monoclinic Ni15S32 (C2/m) | r2SCAN | E_form -0.4 eV per atom
Sc6Rh8Ir8Ge7 (Fm-3m), (311) surface | r2SCAN | surface energy 1.9 J/m^2
monoclinic ZnMnCrTe3 (Pm) | r²SCAN+rVV10 | E_form -0.4 eV per atom
monoclinic Ni3IrO5 (C2/m) | r²SCAN+U | max. atomic moment 1.68 Bohr magnetons | saturation magnetic polarisation Js 0.00 T | min(E_non-FM) − EFM -70 meV per magnetic atom
cubic In4As3P (P-43m) | r²SCAN+rVV10 | bulk modulus 63 GPa
orthorhombic LiCu2O2 (Pnma), transition: Néel | HSE06 fit to orders | mean-field Néel temperature T_N from HSE06 energy mapping 67 K | Weiss temperature θ from exchange constants fitted to HSE06 spin-configuration energies 48 K | magnon bandwidth from HSE06 energy mapping 64 meV | HSE06 magnon velocity vm by the energy-mapping method 5.1 km/s
tetragonal Ti5NiSb2 (I4/mcm) | PBEsol | mean atomic volume 17 Å^3/atom
L10 NiCu | r2SCAN | bulk modulus 193 GPa
trigonal YSi2N3 (P-31m) | r2SCAN | crystal density 4.06 g/cc | ΔE vs. competing phases 126 meV atom⁻¹ | energy of cohesion 5.96 eV per atom
SnSi6 (P63/mmc) | r2SCAN | E_form 0.2 eV per atom
NiC (P-3m1) | r²SCAN+rVV10 (remark: the magnetic order is undecided) | max. atomic moment 0.86 Bohr magnetons | saturation magnetic polarisation Js 0.45 T | Fermi-level spin polarization magnitude 71 % | min(E_non-FM) − EFM 0.0 meV per magnetic atom
monoclinic CrPoI (C2/m) | r²SCAN+rVV10 | computed bandgap energy 0.6 eV
TaNbO4 (Pc), (001) surface | r2SCAN | surface energy 1.3 J/m^2
triclinic BaCu3NbO5 (P-1) | r2SCAN | crystal density 5.97 g/cc | ΔE vs. competing phases 137 meV atom⁻¹ | energy of cohesion 5.28 eV per atom
monoclinic PtO2(NO2)(NO3) (P2_1/c) | r²SCAN+rVV10 | mean atomic volume 12 Å^3/atom
Mg3(BO3)(CO3)(OH) (P21) | HSE06 | computed bandgap energy 7.1 eV
MoCoPt2 (Pmma) | r2SCAN | crystal density 15.80 g/cc | ΔE vs. competing phases 73 meV atom⁻¹ | energy of cohesion 5.65 eV per atom | DOS(EF) 0.71 per eV per atom
monoclinic AlPO4 (C2) | r²SCAN+rVV10 | mean atomic volume 16 Å^3/atom [observed: AlPO4 (P3121): volume = 12.89 Å³/atom (diffraction)]
trigonal ZnHfN (P3) | r2SCAN | total magnetic moment per atom 0.0 Bohr magnetons per atom
Re2BrCl7 (P21/c) | HSE06 | computed bandgap energy 2.4 eV
orthorhombic SrScO (Cmcm) | r2SCAN | E_form -2.0 eV per atom
rhombohedral Y4Co3IO14 (R-3m) | r²SCAN+U | stabilisation energy of spiral magnetic order with respect to the lowest-energy collinear order 0.0 meV per magnetic atom | spin-spiral twist rate q 0 ° per nm | spin-spiral turn angle between the closest neighbors that turn, measured from collinear alignment 0.00 deg
(051) orthorhombic BaCdAs2 surface (Imm2) | r2SCAN | surface energy 0.5 J/m^2
rhombohedral Cs2Au3SnBi (R3m) | r2SCAN | total magnetic moment per atom 0.0 Bohr magnetons per atom